Computed values

Experiment gives unstrained Mo6SnS8 (R-3) a volume of 18.39 Å³/atom (diffraction). When Mo6SnS8 [R-3] (+1.6% uniaxial strain along [0001]) is calculated with GFN1-xTB (tight binding), the volume is 19 Å³/atom.
When FeSe2 (Pnnm) is measured, the volume is 16.58 Å³/atom (diffraction). We ran DFT-LDA on orthorhombic iron diselenide and found that its volume is 16 Å³/atom.
When Ga2AlN3 [P3m1, trigonal] (ordering with P3m1 symmetry, 17% of pairs unlike) is calculated with PET-MAD-S 1.6 (machine-learned potential), the volume is 11 Å³/atom.
Experimentally, unstrained MgSiP2 (I-42d) has a volume of 20.65 Å³/atom (diffraction). When chalcopyrite magnesium silicon phosphide ((001) plane strained biaxially by -1.5%) is calculated with PET-OMAD-S (machine-learned potential), the volume is 21 Å³/atom.